DFT results

With PBE, we obtain for PbTiN<sub>2</sub> (R-3m, #166) (at a pressure of 4 GPa) a unit-cell edge length a of 3.170 Å, a unit cell dimension c of 17.84 Å, a theoretical density of 9.087 g/cm^3, a mean nearest-neighbour distance of 2.250 Å, a shortest Pb–neighbor distance in the first coordination shell of 2.641 Å and a longest Pb–X distance (X = first-shell neighbor) of 2.641 Å.
Calculations on an atomically thin sheet of PtZrTiS₆ (lattice fixed to that of HfZrTiS₆) with PBEsol yield an E<sub>vac</sub> − E<sub>VBM</sub> of 6.39 eV.
Calculations on CeRhAg<sub>2</sub>In<sub>3</sub> (P-4m2, #115) with PBEsol yield a near-Fermi-level density of states (DOS, window half-width ≈ 0.2 eV) of 1.342 states/eV per atom, a spin polarization near E<sub>F</sub> of 47.64 % and a largest local spin magnetic moment μ<sub>spin</sub> of 0.616 μB.
With PET-OMAD-S (machine-learned potential), we obtain for RbKBrI (P4/mmm, #123) (+1.2% isotropic strain within the (001) plane) a ΔE vs. the undeformed cell of 1.162 meV atom⁻¹ and a mean in-plane stress (negative in compression) of 0.358 GPa.
With PBE, we obtain for Ti<sub>4</sub>FeIr<sub>2</sub>Co (R-3m, #166) (remark: doubtful: it includes the strain energy of another functional's geometry) an E<sub>f</sub> of -0.65 eV per atom.
With rev-vdW-DF2, we obtain for PbZnO<sub>2</sub> (Pmma, #51) a calculated bandgap energy of 0.83 eV.
Calculations on trigonal Te (P3121) with PBE yield a volume per atom of 34.6 Å³ per atom. In the lab, it shows a volume of 33.99 Å³/atom (diffraction).
With HSE06@PBE, we obtain for GeTeO<sub>4</sub> (Cmmm, #65) a calculated bandgap energy of 1.34 eV.
With r2SCAN+rVV10, we obtain for MnFeCo<sub>3</sub>Ni<sub>3</sub> (Pmmm, #47) a near-Fermi-level density of states (DOS, window half-width ≈ 0.2 eV) of 0.705 states/eV per atom, a spin polarization near E<sub>F</sub> of -49.67 % and a largest local spin magnetic moment μ<sub>spin</sub> of 3.121 μB.
With PBEsol, we obtain for ZrBrCl (P4/nmm, #129) a near-Fermi-level density of states (DOS, window half-width ≈ 0.2 eV) of 1.545 states/eV per atom.
Calculations on SiO2 (P6222) (+3% biaxial strain in the (10-10) plane, other dimensions held) with MACE-MPA-0 (machine-learned potential) (remark: without LO-TO splitting) yield a highest Γ-point phonon frequency of 1102 cm-1. As measured, unstrained SiO2 (P42/mnm) has a highest zone-centre phonon of 966.2 cm⁻¹ (Raman).
Calculations on fluorite-type AuGa<sub>2</sub> with PBE yield an elastic tensor component C<sub>44</sub> of 12.52 GPa, a Poisson's ratio (Voigt–Reuss–Hill average) of 0.425, a polycrystalline P-wave velocity of 3.023 km s⁻¹, a transverse wave speed c<sub>T</sub> in a polycrystalline solid of 1.094 km s⁻¹ and a Θ<sub>D</sub> (elastic) of 136.1 K. Experimentally, it has a Debye temperature of 140 K (from 197Au recoil-free fraction, Mössbauer recoil-free fraction).
Calculations on Nb<sub>2</sub>CN (Pmm2, #25) with PBEsol yield a volume per atom of 10.8 Å³ per atom.
Calculations on Ga<sub>4</sub>PAsSb<sub>2</sub> (Pm, #6) (under uniaxial strain of +1.2% in the [100] direction) with SevenNet-l3i5 (machine-learned potential) yield a ΔE vs. the undeformed cell of 0.590 meV atom⁻¹ and a uniaxial stress (tension positive) of 0.625 GPa.
With rev-vdW-DF2, we obtain for W<sub>2</sub>SnMoSe<sub>4</sub>Te<sub>4</sub> (Cm, #8) a near-Fermi-level density of states (DOS, window half-width ≈ 0.4 eV) of 0.237 states/eV per atom.
With r2SCAN, we obtain for 3C-SiC (F-43m) (+1.5% uniaxial strain along [110], other dimensions held) (remark: doubtful: the result may have an error that comes from the set-up or the analysis) a conduction-band effective mass of 0.30 m₀. Experiment gives unstrained SiC (zincblende, F-43m) an electron mass of 0.31 m_e.
Calculations on In<sub>2</sub>GaAlO<sub>6</sub> (P-6m2, #187) with PBE+D3 yield a calculated bandgap energy of 1.58 eV.
Calculations on fcc Ag with PBE yield an elastic tensor component C<sub>44</sub> of 43.74 GPa, a Poisson's ratio (Voigt–Reuss–Hill average) of 0.359, a polycrystalline P-wave velocity of 3.617 km s⁻¹, a transverse wave speed c<sub>T</sub> in a polycrystalline solid of 1.695 km s⁻¹ and a Θ<sub>D</sub> (elastic) of 217.6 K. In the lab, it shows a C44 of 46 GPa (cubic, single crystal, 298 K), a Poisson's ratio of 0.37 (fcc), a longitudinal speed of sound of 3.65 km/s (isotropic), a transverse speed of sound of 1690 m/s (fcc) and a Debye temperature of 215 K (fcc, 298 K).
With PBEsol, we obtain for NaSn<sub>2</sub>As<sub>2</sub> (R-3m, #166) (+0.5% isotropic strain within the (0001) plane) a volume per atom of 25.6 Å³ per atom. In experiments on unstrained NaSn2As2 (R-3m), the volume is 25.55 Å³/atom (diffraction).
Calculations on WTiO<sub>4</sub> (Cmmm, #65) (-1.5% isotropic strain within the (100) plane) with PBEsol yield a near-Fermi-level density of states (DOS, window half-width ≈ 0.2 eV) of 0.571 states/eV per atom, a ΔE vs. the undeformed cell of 9.294 meV atom⁻¹ and a mean in-plane stress (negative in compression) of -9.617 GPa.
With GFN1-xTB (tight binding), we obtain for an isolated sheet of MoW<sub>3</sub>S<sub>2</sub>Se<sub>6</sub> (in-plane strain: +2%, biaxial) a conduction-band effective mass of 0.46 m₀.
With GW (G0W0@PBE), we obtain for zincblende GaAs (under uniaxial strain of -1.5% in the [111] direction) a calculated minimum direct band gap of 0.523 eV. Experimentally, unstrained GaAs (sphalerite, F-43m) has a band gap of 1.42 eV (298 K).
With LAK, we obtain for Ge5Si3 (R3m) (+2.25% uniaxial strain along [0001]) a hole eff. mass (directional harmonic avg.) of 0.134 m₀.
With PBE+D3(BJ), we obtain for In<sub>6</sub>Ga<sub>2</sub>Se<sub>5</sub>S<sub>3</sub> (P3m1, #156) ([1-100] axis strained by +3%, remaining dimensions unchanged) a ΔE vs. the undeformed cell of 5.113 meV atom⁻¹ and a uniaxial stress (tension positive) of 2.052 GPa.
With PBE, we obtain for Zn<sub>2</sub>PbSb (Pm, #6) an E<sub>f</sub> of 0.11 eV per atom.
With PBE, we obtain for CdHgZn<sub>2</sub>S<sub>4</sub> (Cm, #8) a hole eff. mass (directional harmonic avg.) of 0.287 m₀.
With PBEsol, we obtain for LuF<sub>3</sub> (P-3m1, #164) (at a pressure of 12 GPa) a lowest ω<sub>opt</sub>(Γ) (< 0 if imaginary) of 145.3 cm-1, a relative permittivity ε<sub>r</sub> (electronic contribution, averaged over directions) of 2.484, a zero-frequency electronic refractive index (directional average) of 1.576 and a birefringence Δn (n<sub>e</sub> − n<sub>o</sub>) of 0.013. Experimentally, LuF3 (Pnma) at ambient pressure has an electronic permittivity of 2.529 (along a, 295 K, polarized infrared reflectance) and a refractive index of 1.525 (at 589 nm, only one index listed).
Calculations on BaBPF<sub>10</sub> (P-62m, #189) with PBEsol yield a calculated minimum direct band gap of 7.190 eV.
Calculations on K<sub>2</sub>BiCPO<sub>7</sub> (P2<sub>1</sub>/m, #11) with PBEsol yield a volume per atom of 17.0 Å³ per atom.
Calculations on CO<sub>2</sub> (P6<sub>2</sub>22, #180) (at a pressure of 12 GPa) with mBJ yield a conduction-band effective mass of 1.35 m₀.
With PET-OMat-S (machine-learned potential), we obtain for RhCoAl<sub>2</sub> (C2/m, #12) (remark: not the ground state) a bulk modulus B<sub>0</sub> of 152 GPa.
Calculations on YScAlN<sub>3</sub> (P3m1, #156) with HSE06 yield a calculated minimum direct band gap of 2.583 eV.